{"compound": "Bi2InSbTe3Se3", "system": "neutral Sb on the Bi site (next to 4 Se and 2 Te) in a sheet, 20-atom cell", "method": "HSE06@PBE", "electron affinity [eV]": 4.60}
{"compound": "hexagonal ZrBeSi", "space_group": "No. 194", "system": "neutral Si vacancy, 24-atom cell", "method": "DFT (PBEsol)", "avg. 1NN radial relaxation around the defect (+ outward, − inward) [Å]": -0.113, "largest displacement of a host atom [Å]": 0.113}
{"compound": "Ga3AlAs4", "space_group": "Cm", "method": "HSE06@PBE", "calculated energy band gap [eV]": 1.11, "experimental value": "Ga0.75Al0.25As (alloy, F-43m): band gap = 1.81 eV (film, 300 K, direct, reflectivity)"}
{"compound": "K2SnO3", "space_group": "Pnma", "system": "neutral Sn vacancy, 24-atom cell, from the pure elements", "method": "r2SCAN meta-GGA", "remark": "doubtful: it includes the strain energy of another functional's geometry", "energy of formation [eV]": 8.39}
{"compound": "LiNbO3-type MnSnO3", "method": "PW91", "remark": "doubtful", "density of states N(E) averaged over approximately E_F ± 0.4 eV [states/eV per atom]": 0.092}
{"compound": "TiGeSi2O8", "space_group": "C2", "method": "r2SCAN+D3(BJ)-ATM", "remark": "doubtful", "electron effective mass [m0]": 5.92}
{"compound": "hexagonal BP", "space_group": "No. 194", "system": "nanosheet, 2 layers", "method": "r2SCAN meta-GGA", "orientationally averaged effective hole mass (harmonic average) [m0]": 0.149}
{"compound": "InGa2AlO6", "space_group": "R3", "system": "neutral Al-on-In antisite, 40-atom cell", "method": "PBE0@PBE", "calculated widest gap in the density of states around E_F [eV]": 4.752, "calculated highest occupied to lowest unoccupied eigenvalue gap [eV]": 4.752}
{"compound": "beta-Sn3N4", "system": "(0001) surface, 5.2 Å film", "method": "r2SCAN meta-GGA", "γ_surf [J m-2]": 1.85}
{"compound": "B-Ta2O5", "method": "DFT (PBE)", "calculated energy band gap [eV]": 3.20, "experimental value": "Ta2O5 (Amm2): band gap = 4.0 eV (powder, diffuse reflectance)"}
{"compound": "ThRhSi3", "space_group": "I4mm", "system": "neutral Th interstitial, 25-atom cell", "method": "r2SCAN+SOC", "density of states N(E) averaged over approximately E_F ± 0.4 eV [states/eV per atom]": 0.364}
{"compound": "NiAs-type CrSb", "system": "(11-20) surface, 5.9 Å film", "method": "DFT (PBEsol)", "average distance from each atom to its closest neighbor [Å]": 2.660, "film thickness t from the outermost nuclear positions [Å]": 3.923, "minimum nearest-neighbour distance [Å]": 2.657}